At the r2SCAN level, CdCu2SiTe2S2 [C2] shows a κ_L along a at 300 K (BTE, r2SCAN) of 3.58 W/(m·K), a κ_lat,b (300 K, BTE, r2SCAN) of 3.89 W/(m·K), a lattice thermal conductivity κ_L in the c direction at 300 K from the phonon BTE with the r2SCAN functional of 3.85 W/(m·K), a mean free path above which phonons carry half of the heat at 300 K (Boltzmann transport, r²SCAN) of 133.7 nm, an average LTC at 300 K excluding isotope scattering, from r2SCAN Boltzmann transport calculations of 3.78 W/(m·K) and a four-phonon (4ph) share of scattering among the phonons responsible for heat transport at 300 K from the Peierls–Boltzmann equation in r2SCAN of 13.8 %.

At the r2SCAN+rVV10 level, Bi2Te [P-3m1] (remark: without scattering by electrons) shows a κ_L along a at 300 K (BTE, r2SCAN) of 2.02 W/(m·K), a κ_lat,b (300 K, BTE, r2SCAN) of 2.02 W/(m·K), a lattice thermal conductivity κ_L in the c direction at 300 K from the phonon BTE with the r2SCAN functional of 0.69 W/(m·K), an average LTC at 300 K excluding isotope scattering, from r2SCAN Boltzmann transport calculations of 1.58 W/(m·K) and a r2SCAN-BTE phonon thermal conductivity at 300 K, maximised over all directions of 2.02 W/(m·K).

At the r2SCAN level, NaCl-type strontia shows a κ_L along a at 300 K (BTE, r2SCAN) of 13.44 W/(m·K), a κ_lat,b (300 K, BTE, r2SCAN) of 13.44 W/(m·K), a lattice thermal conductivity κ_L in the c direction at 300 K from the phonon BTE with the r2SCAN functional of 13.44 W/(m·K), a mean free path above which phonons carry half of the heat at 300 K (Boltzmann transport, r²SCAN) of 101.2 nm, an average LTC at 300 K excluding isotope scattering, from r2SCAN Boltzmann transport calculations of 13.49 W/(m·K) and a four-phonon (4ph) share of scattering among the phonons responsible for heat transport at 300 K from the Peierls–Boltzmann equation in r2SCAN of 11.7 %. Measurements on SrO (Fm-3m) find a thermal conductivity of 5 W/(m K) (cubic, 293 K) and a thermal conductivity of 0.12 W/(cm K) (rocksalt, 298 K).

At the r2SCAN level, Ga2Cu2Te3S [C2] shows a κ_L along a at 300 K (BTE, r2SCAN) of 7.46 W/(m·K), a κ_lat,b (300 K, BTE, r2SCAN) of 7.00 W/(m·K), a lattice thermal conductivity κ_L in the c direction at 300 K from the phonon BTE with the r2SCAN functional of 6.96 W/(m·K), a mean free path above which phonons carry half of the heat at 300 K (Boltzmann transport, r²SCAN) of 114.0 nm, an average LTC at 300 K excluding isotope scattering, from r2SCAN Boltzmann transport calculations of 7.26 W/(m·K) and a four-phonon (4ph) share of scattering among the phonons responsible for heat transport at 300 K from the Peierls–Boltzmann equation in r2SCAN of 12.3 %.

According to r2SCAN, Hf3O3N2 [Cmcm] has a κ_L along a at 300 K (BTE, r2SCAN) of 16.48 W/(m·K), a κ_lat,b (300 K, BTE, r2SCAN) of 12.36 W/(m·K), a lattice thermal conductivity κ_L in the c direction at 300 K from the phonon BTE with the r2SCAN functional of 17.56 W/(m·K), a mean free path above which phonons carry half of the heat at 300 K (Boltzmann transport, r²SCAN) of 102.0 nm, an average LTC at 300 K excluding isotope scattering, from r2SCAN Boltzmann transport calculations of 15.53 W/(m·K) and a four-phonon (4ph) share of scattering among the phonons responsible for heat transport at 300 K from the Peierls–Boltzmann equation in r2SCAN of 5.0 %.

At the r2SCAN level, RuTe2 [Pa-3] shows a κ_L along a at 300 K (BTE, r2SCAN) of 16.97 W/(m·K), a κ_lat,b (300 K, BTE, r2SCAN) of 16.97 W/(m·K), a lattice thermal conductivity κ_L in the c direction at 300 K from the phonon BTE with the r2SCAN functional of 16.97 W/(m·K), a mean free path above which phonons carry half of the heat at 300 K (Boltzmann transport, r²SCAN) of 58.7 nm, an average LTC at 300 K excluding isotope scattering, from r2SCAN Boltzmann transport calculations of 19.30 W/(m·K) and a four-phonon (4ph) share of scattering among the phonons responsible for heat transport at 300 K from the Peierls–Boltzmann equation in r2SCAN of 5.0 %.

According to r2SCAN, Sn2TiO6 [P42/mnm] has a κ_L along a at 300 K (BTE, r2SCAN) of 17.64 W/(m·K), a κ_lat,b (300 K, BTE, r2SCAN) of 17.64 W/(m·K), a lattice thermal conductivity κ_L in the c direction at 300 K from the phonon BTE with the r2SCAN functional of 21.09 W/(m·K), a mean free path above which phonons carry half of the heat at 300 K (Boltzmann transport, r²SCAN) of 63.0 nm, an average LTC at 300 K excluding isotope scattering, from r2SCAN Boltzmann transport calculations of 19.25 W/(m·K) and a four-phonon (4ph) share of scattering among the phonons responsible for heat transport at 300 K from the Peierls–Boltzmann equation in r2SCAN of 3.6 %.

According to r2SCAN+rVV10, chalcopyrite SnMgSb2 has a κ_L along a at 300 K (BTE, r2SCAN) of 7.88 W/(m·K), a κ_lat,b (300 K, BTE, r2SCAN) of 7.88 W/(m·K), a lattice thermal conductivity κ_L in the c direction at 300 K from the phonon BTE with the r2SCAN functional of 7.93 W/(m·K), a mean free path above which phonons carry half of the heat at 300 K (Boltzmann transport, r²SCAN) of 325.9 nm, an average LTC at 300 K excluding isotope scattering, from r2SCAN Boltzmann transport calculations of 8.01 W/(m·K) and a four-phonon (4ph) share of scattering among the phonons responsible for heat transport at 300 K from the Peierls–Boltzmann equation in r2SCAN of 19.2 %.

According to r2SCAN+rVV10, chalcopyrite SnMgAs2 has a κ_L along a at 300 K (BTE, r2SCAN) of 12.90 W/(m·K), a κ_lat,b (300 K, BTE, r2SCAN) of 12.90 W/(m·K), a lattice thermal conductivity κ_L in the c direction at 300 K from the phonon BTE with the r2SCAN functional of 13.43 W/(m·K), a mean free path above which phonons carry half of the heat at 300 K (Boltzmann transport, r²SCAN) of 281.9 nm, an average LTC at 300 K excluding isotope scattering, from r2SCAN Boltzmann transport calculations of 13.33 W/(m·K) and a four-phonon (4ph) share of scattering among the phonons responsible for heat transport at 300 K from the Peierls–Boltzmann equation in r2SCAN of 10.7 %.

According to r2SCAN+D4, ZrS3 (zirconium trisulfide) [P21/m] has a κ_L along a at 300 K (BTE, r2SCAN) of 11.38 W/(m·K), a κ_lat,b (300 K, BTE, r2SCAN) of 23.38 W/(m·K), a lattice thermal conductivity κ_L in the c direction at 300 K from the phonon BTE with the r2SCAN functional of 1.59 W/(m·K), a four-phonon (4ph) share of scattering among the phonons responsible for heat transport at 300 K from the Peierls–Boltzmann equation in r2SCAN of 9.6 %, a mean free path above which phonons carry half of the heat at 300 K (Boltzmann transport, r²SCAN) of 67.6 nm and an average LTC at 300 K excluding isotope scattering, from r2SCAN Boltzmann transport calculations of 12.26 W/(m·K).

According to r2SCAN, y-yttrium pyrosilicate has a κ_L along a at 300 K (BTE, r2SCAN) of 7.10 W/(m·K), a κ_lat,b (300 K, BTE, r2SCAN) of 8.05 W/(m·K), a lattice thermal conductivity κ_L in the c direction at 300 K from the phonon BTE with the r2SCAN functional of 7.21 W/(m·K), a mean free path above which phonons carry half of the heat at 300 K (Boltzmann transport, r²SCAN) of 53.8 nm, an average LTC at 300 K excluding isotope scattering, from r2SCAN Boltzmann transport calculations of 7.44 W/(m·K) and a four-phonon (4ph) share of scattering among the phonons responsible for heat transport at 300 K from the Peierls–Boltzmann equation in r2SCAN of 3.6 %. As measured, Y2Si2O7 (C2/m) has a thermal conductivity of 6.5 W/(m K) (polycrystal, 295 K, TDTR on single grains).

According to r2SCAN, Ca2TiSnSi2O10 [P-1] has a κ_L along a at 300 K (BTE, r2SCAN) of 2.97 W/(m·K), a κ_lat,b (300 K, BTE, r2SCAN) of 3.01 W/(m·K), a lattice thermal conductivity κ_L in the c direction at 300 K from the phonon BTE with the r2SCAN functional of 2.19 W/(m·K), a mean free path above which phonons carry half of the heat at 300 K (Boltzmann transport, r²SCAN) of 7.0 nm, an average LTC at 300 K excluding isotope scattering, from r2SCAN Boltzmann transport calculations of 2.85 W/(m·K) and a four-phonon (4ph) share of scattering among the phonons responsible for heat transport at 300 K from the Peierls–Boltzmann equation in r2SCAN of 17.0 %.